DFT results

At the r²SCAN level, VNbFe₂O₆ [R3, no. 146] shows a largest atom-resolved magnetic moment of 3.60 μB, a magnetization of 0.66 T and an energy of the lowest non-ferromagnetic order relative to the ferromagnetic state of -120.7 meV per magnetic atom. According to r²SCAN, TcTiRa₂O₆ [Amm2, no. 38] has a largest atom-resolved magnetic moment of 1.54 μB, a magnetization of 0.00 T and an energy of the lowest non-ferromagnetic order relative to the ferromagnetic state of -367 meV per magnetic atom. According to r²SCAN, Co₃Mn₂Sc [R-3m, no. 166] has a largest atom-resolved magnetic moment of 3.81 μB, a magnetization of 1.64 T, an abs(P(EF)) of 38 % and an energy of the lowest non-ferromagnetic order relative to the ferromagnetic state of 4.6 meV per magnetic atom. In the lab, BiPtGd (F-43m) shows an ordered moment of 7.6 μB (half-Heusler (MgAgAs type), for Gd, 0 K, neutron powder diffraction) and a saturation moment per atom of 2.167 μB (single crystal, in a saturating field, 1.4 K, high-field magnetisation). According to r²SCAN, BiPtGd [F-43m, no. 216] has a largest atom-resolved magnetic moment of 7.06 μB, a magnetization of 0.00 T, an abs(P(EF)) of 0.0 % and an energy of the lowest non-ferromagnetic order relative to the ferromagnetic state of -7.6 meV per magnetic atom. According to r²SCAN, Tl₃ScLu₂ [Cmmm, no. 65] has a largest atom-resolved magnetic moment of 0.48 μB, a magnetization of 0.00 T, an abs(P(EF)) of 0.0 % and an energy of the lowest non-ferromagnetic order relative to the ferromagnetic state of -11.5 meV per magnetic atom. According to r2SCAN+rVV10, Mn₃CoTe₄ [I-42m, no. 121] has a largest atom-resolved magnetic moment of 4.33 μB, a magnetization of 0.10 T and an energy of the lowest non-ferromagnetic order relative to the ferromagnetic state of -147 meV per magnetic atom. At the r²SCAN level, Fe₂CuNaS₄ [P2₁/m, no. 11] shows a largest atom-resolved magnetic moment of 3.29 μB, a magnetization of 0.00 T and an energy of the lowest non-ferromagnetic order relative to the ferromagnetic state of -441 meV per magnetic atom. At the r2SCAN+U level, CrZnF₇ [Imma, no. 74] (remark: the magnetic order is undecided) shows a largest atom-resolved magnetic moment of 0.87 μB, a magnetization of 0.00 T and an energy of the lowest non-ferromagnetic order relative to the ferromagnetic state of 0.0 meV per magnetic atom. According to r²SCAN, Be₂Pd₂Co [I4/mmm, no. 139] has a largest atom-resolved magnetic moment of 0.67 μB, a magnetization of 0.14 T, an abs(P(EF)) of 22 % and an energy of the lowest non-ferromagnetic order relative to the ferromagnetic state of 2 meV per magnetic atom. Experimentally, VFeO4 (P-1) has an ordered moment of 4.51 μB (for Fe, the largest of three sites, along the ellipse's major axis, at 2 K, by neutron diffraction). At the r2SCAN+U level, VFeO₄ [I4₁md, no. 109] shows a largest atom-resolved magnetic moment of 3.93 μB, a magnetization of 0.00 T and an energy of the lowest non-ferromagnetic order relative to the ferromagnetic state of -71 meV per magnetic atom. According to r²SCAN, Fe₂PrNaO₅ [P2₁2₁2₁, no. 19] (remark: 4f moments left out) has a largest atom-resolved magnetic moment of 3.74 μB, a magnetization of 0.00 T and an energy of the lowest non-ferromagnetic order relative to the ferromagnetic state of -313 meV per magnetic atom. According to r²SCAN, Li2MnRhP2 [P4/nmm] has a largest atom-resolved magnetic moment of 3.54 μB, a magnetization of 0.00 T, an abs(P(EF)) of 0.0 % and an energy of the lowest non-ferromagnetic order relative to the ferromagnetic state of -469.5 meV per magnetic atom. At the r²SCAN level, Mo₂EuNaO₈ [I-4, no. 82] (remark: the magnetic order is undecided) shows a largest atom-resolved magnetic moment of 5.98 μB, a magnetization of 0.45 T and an energy of the lowest non-ferromagnetic order relative to the ferromagnetic state of 0.0 meV per magnetic atom. According to HSE06, Co₄KO₈ [P2₁/m, no. 11] has a largest atom-resolved magnetic moment of 0.83 μB and a magnetization of 0.00 T. In experiments on FePO4 (Pnma), the ordered moment is 4.15 μB (for Fe, at 2 K, by neutron diffraction, on a powder). At the r2SCAN+U level, FePO₄-II shows a largest atom-resolved magnetic moment of 3.98 μB, a magnetization of 0.00 T and an energy of the lowest non-ferromagnetic order relative to the ferromagnetic state of -23 meV per magnetic atom. At the r²SCAN level, MnLi₂F₆ [P6₂22, no. 180] (remark: the magnetic order is undecided) shows a largest atom-resolved magnetic moment of 2.42 μB and a magnetization of 0.16 T. At the GGA-PBE level, NiMgO₂ [P4/mmm, no. 123] shows a largest atom-resolved magnetic moment of 1.35 μB, a magnetization of 0.00 T and an energy of the lowest non-ferromagnetic order relative to the ferromagnetic state of -361 meV per magnetic atom. According to r²SCAN, CsBa2CrTe4 [C2221] has a largest atom-resolved magnetic moment of 3.18 μB, a magnetization of 0.00 T and an energy of the lowest non-ferromagnetic order relative to the ferromagnetic state of -3 meV per magnetic atom. At the r2SCAN+U level, CaYMoO4 [Imma] shows a largest atom-resolved magnetic moment of 1.79 μB, a magnetization of 0.00 T and an energy of the lowest non-ferromagnetic order relative to the ferromagnetic state of -36 meV per magnetic atom. At the GGA-PBE level, PtIrMn₂ [Fm-3m, no. 225] shows a largest atom-resolved magnetic moment of 3.60 μB, a magnetization of 0.00 T, an abs(P(EF)) of 0.0 % and an energy of the lowest non-ferromagnetic order relative to the ferromagnetic state of -57 meV per magnetic atom. At the r2SCAN+U+rVV10 level, MnKGeO₄ [Pnma, no. 62] shows a largest atom-resolved magnetic moment of 3.31 μB, a magnetization of 0.54 T and an energy of the lowest non-ferromagnetic order relative to the ferromagnetic state of 2 meV per magnetic atom. At the r²SCAN level, Au₂RhMn₂ [I4/mmm, no. 139] shows a largest atom-resolved magnetic moment of 4.04 μB, a magnetization of 0.00 T, an abs(P(EF)) of 0.0 % and an energy of the lowest non-ferromagnetic order relative to the ferromagnetic state of -9 meV per magnetic atom. At the r2SCAN+U level, MnCaO₂Cl [Cmcm, no. 63] shows a largest atom-resolved magnetic moment of 3.20 μB, a magnetization of 0.00 T and an energy of the lowest non-ferromagnetic order relative to the ferromagnetic state of -51 meV per magnetic atom. At the r²SCAN level, Ni₄CoZr [F-43m, no. 216] shows a largest atom-resolved magnetic moment of 1.85 μB, a magnetization of 0.41 T, an abs(P(EF)) of 57 % and an energy of the lowest non-ferromagnetic order relative to the ferromagnetic state of 17.1 meV per magnetic atom.